When CdHg4S5 (R3m) is calculated with PET-MAD-S 1.6 (machine-learned potential), the V/N is 26.0 A^3/atom.
When TiWN2 (P-6m2) (ordering with P-6m2 symmetry, 8% of pairs unlike) is calculated with LDA (remark: doubtful: it includes the strain energy of another functional's geometry), the formation enthalpy is -1.24 eV per atom.
We ran PBEsol on SnSi7C8 (Cm) (+4.5% shear, axes [001] and [010]) and found that its directionally averaged hole effective mass (harmonic mean) is 0.704 m0, its strain energy Es is 11.50 meV per atom and its tangential stress is 7.458 GPa.
When Co2Ni3Si10 (Immm) is calculated with SevenNet-l3i5 (machine-learned potential), the formation enthalpy is -0.43 eV per atom.
We ran PBEsol on BaSrIrO4 (I4mm) and found that its V/N is 14.5 A^3/atom.
We ran PBE on ZnCdGa4O8 (F-43m) (at 5 GPa) and found that its calculated minimum direct energy gap is 2.272 eV.
We ran PBEsol on Zr2VN3 (C2/m) (-1% (001) biaxial strain) and found that its longest N bond length in the first coordination shell is 2.359 angstrom and its (001) out-of-plane strain is 0.429 %.
When SrCaCd4P4 (C2/m) is calculated with PET-OMAD-S (machine-learned potential), the Hill shear modulus is 34.41 GPa, the Young's modulus (Voigt–Reuss–Hill average) is 85.64 GPa, the Poisson's ratio (Voigt–Reuss–Hill average) is 0.244, the speed of sound (longitudinal, polycrystalline) is 4.425 km/s, the polycrystalline transverse sound velocity is 2.574 km/s and the Debye temperature from elastic constants is 301.5 K.
When Al3Ti3C4 (P3m1) is calculated with PBEsol, the calculated band gap is 0.00 eV.
We ran GW (G0W0 from PBE) on rock-salt CaS (Fm-3m) and found that its calculated minimum direct energy gap is 5.031 eV. Experiment gives it a smallest direct gap of 5.3 eV.
When Ni3In3Sn2 (Pmm2) is calculated with MACE-MPA-0 (machine-learned potential), the lowest q = 0 optical phonon frequency ν_opt (minus sign if imaginary) is -72.38 cm-1.
We ran r2SCAN on ZrTi3O8 (P-4m2) (-2.4% (110) biaxial strain) and found that its (110) out-of-plane strain is 2.698 %.
We ran PET-MAD-S 1.6 (machine-learned potential) on Ir4ZrGa3 (Im-3m) and found that its V/N is 15.0 A^3/atom.
When cubic GeSe is calculated with PBEsol, the V/N is 21.5 A^3/atom. Experimentally, GeSe (Pnma) has a volume of 22.57 Å³/atom (diffraction).
We ran r2SCAN on Nb4CN3 (P3m1) (-2.25% (0001) biaxial strain) and found that its average DOS within approximately ±0.2 eV of the Fermi level is 0.295 states/eV per atom, its strain energy Es is 14.06 meV per atom and its direction-averaged in-plane stress σip (positive for tension) is -7.539 GPa.
When MgCd2ZnS4 (P3m1) (under uniaxial strain of +1.6% in the [11-20] direction, other dimensions fixed) is calculated with LDA, the directionally averaged hole effective mass (harmonic mean) is 0.443 m0.
When a sheet of Bi2ScSbSe2Te4 is calculated with HSE06, the calculated minimum direct energy gap is 1.691 eV.
We ran SevenNet-l3i5 (machine-learned potential) on PdNi (R-3m) (input structure in space group R-3m) and found that its formation enthalpy is 0.09 eV per atom.
We ran PBE on Rb2MnSe2 (Ibam) (+1.2% (100) biaxial strain) and found that its unit-cell parameter a is 7.293 angstrom, its length of lattice vector b is 14.06 angstrom, its c is 6.778 angstrom, its calculated density is 3.668 g/cm³, its mean nearest-neighbour (NN) spacing is 2.974 angstrom and its minimum first-shell distance around Mn is 2.581 angstrom. Experiment gives Rb2MnSe2 (Ibam) a = 7.352, b = 13.711, c = 6.574 Å (diffraction, on the paper's own axes).
We ran PBE+D3(BJ) on In2Ga2SSe3 (P3m1) and found that its calculated band gap is 0.41 eV.
We ran MACE-MPA-0 (machine-learned potential) on RuCo3Ni2 (Pmmm) and found that its formation enthalpy is 0.09 eV per atom.
When γ-Li3AsO4 (+1.5% (001) biaxial strain) is calculated with PBE (remark: doubtful), the directionally averaged hole effective mass (harmonic mean) is 4.591 m0.
We ran LDA on SnO2 (P6222) and found that its V/N is 22.2 A^3/atom. As measured, SnO2 (P42/mnm) has a volume of 11.91 Å³/atom (diffraction).
When Ga4PAs3 (Pc) (+3% biaxial strain in the (010) plane) is calculated with PBEsol, the strain energy Es is 18.33 meV per atom and the direction-averaged in-plane stress σip (positive for tension) is 4.396 GPa.
When K2TaSbO6 (P4/mmm) is calculated with rSCAN, the effective mass of electrons is 0.25 m0.
When a sheet of Al2SeS (-1.5% in-plane biaxial strain) is calculated with HSE06, the calculated minimum direct energy gap is 3.548 eV.
When PbMnAs2 (R3m) (under 4 GPa pressure) is calculated with r2SCAN, the average DOS within approximately ±0.2 eV of the Fermi level is 0.350 states/eV per atom, the avg. Fermi velocity vF is 5.978 10⁵ m/s, the spin polarization near the Fermi level is 0.31 % and the largest atomic spin magnetic moment is 3.797 Bohr magnetons.
We ran rev-vdW-DF2 on InB3N2P2 (P3m1) and found that its calculated density is 3.537 g/cm³, its mean nearest-neighbour (NN) spacing is 1.861 angstrom, its unit-cell parameter a is 3.109 angstrom, its c is 13.30 angstrom and its average of the 3 shortest interatomic distances from the In site is 2.034 angstrom.
We ran PBEsol on Cu3In2AlO6 (P-3m1) (-1% biaxial strain in the (10-10) plane) and found that its strain energy Es is 2.531 meV per atom and its direction-averaged in-plane stress σip (positive for tension) is -3.106 GPa.
When Al2Sc4InGaN8 (Cmmm) is calculated with PBEsol, the directionally averaged hole effective mass (harmonic mean) is 0.285 m0.
We ran PBE+D3(BJ) on W3MoSe5Te3 (Pm) (+1.8% shear, axes [010] and [001]) (remark: doubtful) and found that its directionally averaged hole effective mass (harmonic mean) is 1.222 m0.
We ran PBEsol on SiGe (Imm2) and found that its formation enthalpy is 0.01 eV per atom.